{"formula": "karrooite (magnesium dititanate)", "xc": "r2SCAN meta-GGA", "cell volume per atom [Å³/atom]": 11.4, "measured": "volume = 11.37 Å³/atom (diffraction)"}
{"formula": "Ti6Ga2C", "sg": "Fm-3m", "xc": "AM05", "magnetic moment per atom [μB/atom]": 0.18}
{"formula": "HfZrCN", "sg": "P3m1", "case": "(11-20) surface, 8.0 Å film", "xc": "r2SCAN meta-GGA", "average nearest-neighbor distance [Å]": 2.178, "vertical distance between the film's topmost and bottommost nuclei [Å]": 6.430, "separation of the closest pair of atoms [Å]": 2.055}
{"formula": "CrGe2", "sg": "Pnma", "case": "(001) surface, 8.2 Å film", "xc": "DFT (PBEsol)", "magnetic moment per atom [μB/atom]": 0.45}
{"formula": "Y2SnC", "sg": "No. 166", "case": "(11-20) surface plane, 5.4 Å film", "xc": "r2SCAN meta-GGA", "theoretical band-gap energy [eV]": 0.00}
{"formula": "V2CGe", "sg": "No. 160", "case": "neutral v_V center (site 1 of 2), 28-atom cell", "xc": "TM", "DOS within ~0.4 eV of EF [states/eV per atom]": 0.579}
{"formula": "MnNiS4", "case": "P_S center (next to 1 Mn and 2 Ni) in a sheet, 1 in 24", "xc": "HISS", "remark": "doubtful", "theoretical maximum gap around the Fermi energy [eV]": 0.681, "theoretical HOMO-LUMO energy gap ΔEHL [eV]": 0.681}
{"formula": "RuSn", "sg": "No. 221", "case": "(110) surface plane, 18.1 Å film", "xc": "DFT (PBEsol)", "theoretical band-gap energy [eV]": 0.00}
{"formula": "HfVS2Se2", "case": "Sb_Se center (next to 2 Hf and 1 V) in a sheet, 1 in 12", "xc": "r2SCAN meta-GGA", "DOS within ~0.4 eV of EF [states/eV per atom]": 0.294, "spin polarisation in the vicinity of the Fermi level [%]": 94.23, "total magnetic moment per cell [μ_B]": 9, "highest spin moment of any atom [μ_B]": 1.667}
{"formula": "Ba4SrGaAl5", "sg": "No. 187", "case": "neutral Al_Ba center (14-fold site), 44-atom cell", "xc": "r2SCAN meta-GGA", "DOS within ~0.4 eV of EF [states/eV per atom]": 0.585}
{"formula": "ScV4Al8", "sg": "No. 139", "case": "neutral v_V center, 26-atom cell", "xc": "DFT (PBEsol)", "DOS within ~0.4 eV of EF [states/eV per atom]": 0.780}
{"formula": "InCu3O2", "sg": "Cmce", "xc": "SevenNet-l3i5 (machine-learned potential)", "frequency of the lowest Γ-point optical mode (negative values denote imaginary frequencies) [cm^-1]": 25.35}
{"formula": "Ag6Al", "sg": "No. 148", "case": "(0001) surface plane, 9.3 Å film", "xc": "MVS", "WF [eV]": 4.45}
{"formula": "TiVSn2Se8", "sg": "P1", "case": "As substituting for Se (site 6 of 8), 1 in 16", "xc": "HSE06+D3(BJ)", "remark": "doubtful: it includes the strain energy of another functional's geometry", "substitutional energy [eV]": 1.21}
{"formula": "BeCu2Cl4", "sg": "No. 121", "case": "neutral V_Cl center, 35-atom cell, from the pure elements", "xc": "r2SCAN meta-GGA", "E_f [eV]": 4.07}
{"formula": "VCoNi2Si5", "sg": "No. 44", "xc": "PET-OMat-S (machine-learned potential)", "frequency of the lowest Γ-point optical mode (negative values denote imaginary frequencies) [cm^-1]": 107.3}